Simulation summary

Al1 N1, V_N^{0}, 36 atoms/cell by optB88-vdW => max. atomic spin moment ms 0.164 Bohr magnetons
W2MoN3 (space group P-6m2), neutral Mo vacancy, 24-atom cell, from the pure elements by PBEsol => formation energy E_f -0.81 eV
CuRh2Se4 (space group I41/amd), neutral Cu-on-Rh antisite, 28-atom cell by r2SCAN => density of electronic states g(E) within roughly 0.4 eV on either side of the Fermi level 0.534 states/eV per atom
chalcopyrite ZnGeP2(110) slab, thickness t = 3.8 Å by PBE0@PBE => theoretical E_gap 2.73 eV [expt.: bulk ZnGeP2 (I-42d): band gap 2.2 eV]
Pt2SiGe (space group Pmc21), (010) surface, 6.1 Å film by PBE => E_vac − EF 4.75 eV
Al2 Ni1 Ru1 (space group P4/mmm) by PBEsol => density of electronic states g(E) within roughly 0.2 eV on either side of the Fermi level 0.351 states/eV per atom, ⟨vF⟩ 5.318 10⁵ m/s, arithmetic mean of the Voigt and Reuss shear moduli 108.7 GPa, isotropic Young's modulus in the Voigt–Reuss–Hill (VRH) scheme 274.4 GPa, C11 303.2 GPa, C12 141.2 GPa
KNaH2, (110) film, about 10 Å thick ({100} on the underlying cubic axes) by HSE06@PBE => electron affinity χ 0.68 eV
C1 Ge1 Pb2(11-20) slab (space group R3m), thickness t = 4.0 Å by PBE => theoretical minimum vertical band gap 0.534 eV
zabuyelite (Li2CO3), (001) surface plane, thickness t = 11.2 Å by PBEsol => theoretical minimum vertical band gap 5.159 eV [expt.: bulk Li2CO3 (C2/c): optical gap 7.5 eV (roughly, between 7.1 and 7.6 eV by the onset's assumed shape, at 295 K, by reflection electron energy loss spectroscopy)]
As2 H5 O10 P1 (space group P-1) by MACE-MPA-0+D3(BJ) (machine-learned potential) => formation energy -1.40 eV/atom
monoclinic HfO2(010) slab (space group P21/c), thickness t = 7.8 Å by SCAN => electron affinity χ 1.65 eV [expt.: HfO2 (phase not stated): electron affinity 2.7 eV]
Pt1 S2 Se2 Sn1 (space group P3m1) by PBE+D3(BJ) => lattice constant a 3.703 Å, lattice constant c 11.10 Å
Ge1 N2 O1 Si1, film with its surfaces parallel to the (100) planes, ~10 Å thick, indexed on the ordered crystal's axes, outermost N replaced by P by PBE0@PBE => theoretical minimum vertical band gap 3.732 eV
ordered Ta0.25Nb0.75N (space group P-6m2), O_N (next to 3 Nb and 3 Ta), site fraction 1/16 by WC (remark: doubtful: it includes the strain energy of another functional's geometry) => substitution energy E_sub -0.27 eV
Mo1 Ni1 Ti2 (space group Fm-3m), Ti_Mo^{0}, supercell size: 32 atoms, reference: pure elements by MACE-MPA-0 (machine-learned potential) => formation energy E_f 0.85 eV
In1 S1 (space group P63/mmc), atomically thin sheet, 4L by PBE+D3(BJ) => cleaving energy 0.30 J/m^2